formula, symmetry, system, method, remark, result, measured
Au₂InSn₂Si₃, "Pmma, #51", -, DFT-r2SCAN, -, net moment 0.00 μB per atom, -
Cu₃MnInSnO₆, "C2, #5", start: HSE06, DFT (HSE06), -, band gap of the HSE06 run from which G0W0 starts 1.88 eV, -
MoRuAs₂, "P2₁, #4", -, r²SCAN+rVV10, -, volume 15.5 Å³ per atom, -
HfMo₂Mn, "P1, #1", -, DFT-r2SCAN, -, density 10.19 g/cm³; energy above competing phases 65 meV/atom; cohesive energy 5.28 eV/atom; states at Fermi level 0.56 per eV per atom, -
Li₉ZnFe₁₀Se₁₂S₈, "I4̄, #82", -, r²SCAN+rVV10, -, net moment 0.02 μB per atom, -
La₂Te₃ (lanthanum sesquitelluride), "I4̄2d, #122", no spin, r²SCAN+rVV10, -, energy of formation -1.87 eV per atom, La2Te3 (I-43d): formation enthalpy = -724 kJ/mol (298 K)
Co₃Pd₂Cu₄H₅, "I4/mmm, #139", -, DFT-r2SCAN, -, bulk modulus 157 GPa, -
NiFe₂O₄ (NFO), "C2/m, #12", -, r²SCAN+U, -, density 5.36 g/cm³; energy above competing phases 34 meV/atom, "NiFe2O4 (spinel, Fd-3m): density = 5.38 g/cm³ (X-ray density)"
ZrReO₄, "I4₁md, #109", -, DFT-r2SCAN, -, computed band gap 0.68 eV, -
W₃CrPt₈, "Cmmm, #65", -, DFT-r2SCAN, the magnetic order is undecided, net moment 0.18 μB per atom, -
LaMnSbTe, P4/nmm, -, r²SCAN+rVV10, -, density 5.51 g/cm³; energy above competing phases 171 meV/atom; cohesive energy 4.21 eV/atom; states at Fermi level 0.31 per eV per atom, -
CuTiTaO5, C2/m, -, DFT-HSE06, -, computed least direct gap 2.60 eV, -
AuCrF₇, "P1̄, #2", -, r²SCAN+U+rVV10, -, volume 13.2 Å³ per atom, -
Cu₂Ge₂MoTe₅, "P1̄, #2", -, r²SCAN+rVV10, -, net moment 0.00 μB per atom, -
ordered NiCoSe₀.₅S₃.₅, "Pm, #6", -, r²SCAN+DMFT at 600 K with a fixed double counting, -, "magnetic ions' share of the states at the poorer edge of the gap by DMFT, taken as 0 if there is no gap or a wide band sets it 0.00 %", -
ScCr₂Nb₃N₆, "P6₃/mcm, #193", -, DFT-r2SCAN, -, largest atomic moment 2.41 μB; magnetisation 0.00 T; size of the spin polarisation at Fermi level 0.00 %; lead of parallel spins over the best other order -20 meV per magnetic atom, -
MnFe₂O₄ (Mn ferrite), "P3m1, #156", -, r²SCAN+U+rVV10, -, volume 11.5 Å³ per atom, MnFe2O4 (Fd-3m): volume = 10.96 Å³/atom (diffraction)
CoNi₂P, "Pnma, #62", -, r²SCAN+rVV10, -, volume 10.9 Å³ per atom, -
Cu₂MnTiO₆, "P2/m, #10", -, r²SCAN+U, -, net moment 0.00 μB per atom, -
CrO, P42/mmc, -, a test of r²SCAN+U's magnetic order (no splitting calculated), -, mean altermagnetic splitting in HSE06 0.000 eV, -
CoIBr, "I2₁2₁2₁, #24", -, r²SCAN+rVV10, -, largest atomic moment 2.40 μB; magnetisation 0.00 T; lead of parallel spins over the best other order -46 meV per magnetic atom, -
ZrRu₂O₅, "C2/c, #15", -, DFT-r2SCAN, -, density 6.79 g/cm³; energy above competing phases 172 meV/atom; cohesive energy 5.96 eV/atom, -
CoNi, "P3̄m1, #164", -, DFT-PBEsol, -, density 9.40 g/cm³; energy above competing phases 22 meV/atom; states at Fermi level 1.13 per eV per atom, -
MgCoC, "Pnma, #62", -, DFT-r2SCAN, -, largest atomic moment 0.67 μB; magnetisation 0.00 T; size of the spin polarisation at Fermi level 0.00 %, -